Within DFT-PBE, VZnAl4 [P6_322] is found to have a total magnetic moment per atom of 0.28 Bohr magnetons per atom.
Within SCAN, Co2Ge [Pnma] is found to have a total magnetic moment per atom of 0.57 Bohr magnetons per atom.
Within DFT-r2SCAN, V3NiP4O16 [Pm] is found to have a total magnetic moment per atom of 0.04 Bohr magnetons per atom.
Within DFT-PBE, alpha-CoSO4 is found to have a total magnetic moment per atom of 0.50 Bohr magnetons per atom.
TiAg [Pm-3m] (same cell size and shape as LuAg) was studied in DFT (LDA), where its total magnetic moment per atom equals 0.58 Bohr magnetons per atom.
Within DFT (LDA), TiNbCrN3 [P3m1] is found to have a total magnetic moment per atom of 0.34 Bohr magnetons per atom.
Within DFT-PBE, YBiCr2O6 [R3] (same cell size and shape as BiSbCr2O6) is found to have a total magnetic moment per atom of 0.60 Bohr magnetons per atom.
Within PBE+U, Cs2Fe3HfF12 [C2/m] is found to have a total magnetic moment per atom of 0.22 Bohr magnetons per atom.
Within LAK, Mn2FeNi3 [Pmmm] is found to have a total magnetic moment per atom of 1.96 Bohr magnetons per atom.
FeCoPtNi5 [P4/mmm] (uniaxial [110] strain of -2.4%) was studied in DFT-PBE, where its total magnetic moment per atom equals 1.01 Bohr magnetons per atom.
Within DFT-PBE, A15 V3Ga [Pm-3n] (biaxially strained by -1% in the (001) plane) (remark: doubtful) is found to have a total magnetic moment per atom of 0.00 Bohr magnetons per atom.
Within DFT-PBEsol, Mn3Sn [P6_3/mmc] (+1.6% (0001) biaxial strain, out-of-plane dimension fixed) is found to have a total magnetic moment per atom of 1.27 Bohr magnetons per atom.
Within DFT-PBEsol, CoIrCuAl [I-4m2] is found to have a total magnetic moment per atom of 0.43 Bohr magnetons per atom.
VWO5 [Pmn2_1] was studied in LAK, where its total magnetic moment per atom equals 0.14 Bohr magnetons per atom.
ZnCo3C [Pm-3m] was studied in DFT-PBEsol, where its total magnetic moment per atom equals 0.20 Bohr magnetons per atom.
Within DFT (LDA), TiWCN [P3m1] (uniaxial [0001] strain of -2%) is found to have a total magnetic moment per atom of 0.00 Bohr magnetons per atom.
Within DFT-PBE, CoCu [Cmmm] (remark: doubtful: the run may have ended in a false, metastable or unconverged electronic or spin state) is found to have a total magnetic moment per atom of 0.00 Bohr magnetons per atom.
CdMnSSe [P3m1] (AFM, alternating (10-11) planes) was studied in vdW-DF-C09, where its total magnetic moment per atom equals 0.00 Bohr magnetons per atom.
NiFe [P4/nmm] (biaxially strained by +1% in the (110) plane) was studied in vdW-DF, where its total magnetic moment per atom equals 1.57 Bohr magnetons per atom. In experiments on unstrained Fe0.5Ni0.5 (alloy, Fm-3m), the saturation moment per atom is 1.69 μB (experimental value quoted from Swartzendruber et al.).
Within WC, Fe6PtGe [P4/mmm] is found to have a total magnetic moment per atom of 1.80 Bohr magnetons per atom.
MnPtSb [P42/mmc] was studied in DFT-r2SCAN, where its total magnetic moment per atom equals 1.54 Bohr magnetons per atom. Measurements on MnPtSb (F-43m) find a saturation moment per atom of 1.36 μB (polycrystal, 100 K, magnetometry).
Within DFT-PBEsol, HMnO2 [Cmcm] is found to have a total magnetic moment per atom of 1.00 Bohr magnetons per atom.
Rb2CrW3O12 [C2/m] was studied in DFT-r2SCAN, where its total magnetic moment per atom equals 0.11 Bohr magnetons per atom.
ZrCrN2 [P4/mmm] was studied in DFT-PBEsol, where its total magnetic moment per atom equals 0.71 Bohr magnetons per atom.